DFT results

hafnium monosilicide (Cmcm) was studied in r²SCAN, where its shear modulus equals 102 GPa and its Young's modulus equals 254 GPa.

YTaN2 (Pnma) was studied in r²SCAN, where its density equals 9.86 g/cm³, its energy above competing phases equals 26 meV/atom, its cohesive energy equals 7.05 eV/atom and its states at Fermi level equals 0.10 per eV per atom.

Within G0W0 with spin-orbit coupling, SrCa5O6 (C2/m) is found to have a calculated band gap of 6.3 eV.

Within HSE, ScWO4 (P-1) is found to have a calculated least direct gap of 2.11 eV.

The (110) face of Ru2TiGe (Fm-3m) was studied in r²SCAN, where its work function equals 4.4 eV.

Within RPBE, the (111) face of Pd20Hg3P6 (Fm-3m) (slab: large) is found to have an adsorption energy of H by RPBE of -0.06 eV, an adsorption energy of S by RPBE of -0.42 eV and an adsorption energy of H less that of S by RPBE of 0.36 eV.

Within HSE06 with spin-orbit coupling, CaAgBi (P6_3mc) is found to have a calculated band gap of 0.0 eV.

Within r²SCAN, the (111) face of antiperovskite Mn3InN is found to have a work function of 4.5 eV.

La24YIn7O48 (Cm) was studied in r²SCANh, where its volume equals 16 Å³ per atom.

Within r²SCAN, the (110) surface of GaAl4As5 (Imm2) is found to have a surface energy of 1.1 J/m².

A H interstitial in dolomite-type SrMg(CO3)2 was studied in the study of a defect (r²SCAN+rVV10, against HSE06's band edges), where its defect's formation energy in mid-gap, under the growth that favours it equals 1.64 eV.

The (100) face of HgZn7Sn8As16 (I-4) was studied in r²SCAN, where its surface energy equals 0.6 J/m².

MnFe6Co (R-3m) was studied in r²SCAN, where its formation energy equals 0.0 eV per atom.

Hf5IrAl2 (I4/mcm) was studied in r²SCAN (remark: the magnetic order is undecided), where its largest atomic moment equals 0.11 μB, its magnetisation equals 0.08 T, its size of the spin polarisation at Fermi level equals 1 % and its lead of parallel spins over the best other order equals 3 meV per magnetic atom.

Within HSE06 with spin-orbit coupling where it matters, at 300 K, TlNbOI4 (C2) (carriers: holes) is found to have a density-of-states mass of the holes in HSE06 of 0.55 mₑ.

Within r²SCAN, Tb5ZnS4 (I4/m) is found to have a density of 7.46 g/cm³, an energy above competing phases of -5 meV/atom and a states at Fermi level of 0.31 per eV per atom.

Ba7Nb4MoO20 (P3m1) was studied in HSE, where its net magnetic moment equals 0.0 μB per atom.

Within r²SCAN, the (100) face of Y3Pt4Si4 (Immm) is found to have a surface energy of 1.5 J/m².

Interstitial Zn in Ba5Sc6O14 (Cmc21) was studied in the study of a defect (r²SCAN, against HSE06's band edges), where its defect's formation energy in mid-gap, under the growth that favours it equals -0.19 eV and its interstitial's formation energy in mid-gap, from its element equals -0.26 eV.

LuSc(BO3)2 (R-3) was studied in HSE, where its net magnetic moment equals 0.0 μB per atom.

As measured, ScNbO4 (P2/c) has an optical gap of 4.8 eV (from a fit with excitons, not a Tauc plot, at room temperature, by diffuse reflectance, on a powder). Within HSE, wolframite-type scandium niobate is found to have a calculated least direct gap of 5.17 eV.

Within r²SCAN, Y18Cu6TiSi5S42 (R3) is found to have an electron mass in the lightest direction of 13.61 mₑ, an electron mass in the heaviest direction of 21.92 mₑ, an electrons' distance to the next band at their edge of 0.05 eV, an electrons' least distance to the next band, among the states near their edge of 0.00 eV, a distance from the electrons' edge to the other spin's of 0.00 eV and a hole mass in the lightest direction of 1.26 mₑ.

Within r²SCAN+rVV10, Ca2GaSnN (P2_1/m) is found to have a density of 4.25 g/cm³, an energy above competing phases of 39 meV/atom, a cohesive energy of 3.96 eV/atom and a states at Fermi level of 0.10 per eV per atom.

ScSbO4 (Cmmm) was studied in DD-r²SCANH with spin-orbit coupling, where its excess of the least direct gap over the band gap by DD-r2SCANH equals 0.00 eV.